Simulation summary

At the DFT (PBEsol) level, ZnHg2CdS4 (Amm2) shows a ΔEf of -0.42 eV atom⁻¹.
At the PET-OMat-S+D3(BJ) (machine-learned potential) level, luzonite-type In0.25Ga0.75N shows an E_mix (ref. InN and GaN, both F-43m) of 41.52 meV atom⁻¹.
According to PBE+D3(BJ), Ga6TeS2Se3 (P321) has an atomic volume of 24.6 Å^3/atom.
According to DFT (PBEsol), a (11-20)-oriented surface of PtCoSi4 (R-3m) (7.7 Å film) has a N(E) within ~0.2 eV of EF of 0.434 states/eV per atom.
According to DFT (PBEsol), a (100)-oriented surface of VHfO4 (P-42_1m) (7.0 Å film) has a net spin moment of 0.17 Bohr magnetons per atom.
At the rVV10 level, a (111) film of Cr (about 11 Å thick, with Co for the outermost Cr) shows a N(E) within ~0.2 eV of EF of 0.877 states/eV per atom, a spin polarization near the Fermi level of -4.20 % and a largest single-site spin moment (m_max) of 1.130 μ_B.
According to mBJ, a neutral Mg vacancy in half-Heusler LiMgBi (F-43m) (24-atom cell) (remark: doubtful) has a total magnetic moment per cell of 0.216 μ_B and a largest single-site spin moment (m_max) of 0.031 μ_B.
According to DFT (PBE), a slab model of the (100) surface of SiO2 (about 8 Å thick) has a lattice parameter along the a axis of 2.690 Å, a lattice parameter b of 4.236 Å, an average nearest-neighbor distance ⟨dNN⟩ of 1.744 Å and a thickness excluding van der Waals radii of 8.154 Å.
At the DFT (PBEsol) level, a (111)-oriented surface of ZnAg3 (Pm-3m) (6.9 Å film) shows an average nearest-neighbor distance ⟨dNN⟩ of 2.815 Å, a slab thickness between the outermost nuclei of 4.686 Å and a minimum nearest-neighbour distance of 2.803 Å.
At the DFT (PBEsol) level, VNbAg6O8 (C2) shows a theoretical energy gap of 0.89 eV.
According to HSE06 hybrid DFT, Ga substituting for Zn (site 2 of 5) in HgZn5SeTe5 (P3m1) (1 in 15) has a theoretical widest band gap in the vicinity of the Fermi level of 0.589 eV and a theoretical energy gap between occupied and unoccupied states of 0.000 eV.
At the DFT (PBE) level, the (100) surface of RuNiGeSi (P21) (9.4 Å film) shows a vacuum work function of 4.27 eV.
According to revPBE, a (010)-oriented surface of ordered TiSi0.5Ge0.5 (C2/m) (7.3 Å film) has a N(E) within ~0.2 eV of EF of 0.730 states/eV per atom.
According to DFT (PBE), a slab model of the (001) surface of Al6Co (about 13 Å thick, with Cu for the outermost Al) has a N(E) within ~0.2 eV of EF of 0.416 states/eV per atom.
According to WC, the (11-20) surface of InAlNSb (P3m1) (3.9 Å film) has an electron affinity of 3.49 eV.
According to r2SCAN meta-GGA, iron on the cobalt site (Fe_Co) in NiPt2Co (Cmmm) (25% Fe) has a N(E) within ~0.4 eV of EF of 0.825 states/eV per atom, a spin polarization near the Fermi level of -58.51 %, a total magnetic moment per cell of 16.23 μ_B and a largest single-site spin moment (m_max) of 3.377 μ_B.
At the LAK level, zinc on the copper site (Zn_Cu) in CuP2 (P2_1/c) (1 in 8) (remark: doubtful: it includes the strain energy of another functional's geometry) shows a ΔE_sub of 1.03 eV.
At the DFT (PBE) level, the (100) surface of NiB (Cmcm) (8.7 Å film) shows a vacuum work function of 4.94 eV.
When bulk VLaO4 (monoclinic monazite, P21/c) is measured, the band gap is 3.4 eV (powder, 300 K, diffuse reflectance). At the r2SCAN meta-GGA level, a (110)-oriented surface of tetragonal VLaO4 (I4_1/amd) (7.9 Å film) shows a theoretical energy gap of 3.27 eV.
According to DFT (PBEsol), a (110)-oriented surface of Heusler FeCo2Ge (8.0 Å film) has a theoretical energy gap of 0.00 eV.
According to DFT-LDA, AlNbTiC (P-3m1) has a N(E) within ~0.4 eV of EF of 0.338 states/eV per atom.
At the r2SCAN meta-GGA level, silicon on the phosphorus site (Si_P) (next to 2 Al and 2 In) in Al3In2P4As (Imm2) (25% Si) shows a theoretical energy gap between occupied and unoccupied states of 0.000 eV.
At the optB88-vdW level, neutral boron at an interstitial site (B_i) in fcc Rh (27-atom cell, from the pure elements) (remark: doubtful: it includes the strain energy of another functional's geometry) shows a formation energy of 0.37 eV.
At the DFT (PBE) level, a (100)-oriented surface of CoB (Pnma) (12.9 Å film) (remark: doubtful) shows a N(E) within ~0.2 eV of EF of 0.526 states/eV per atom.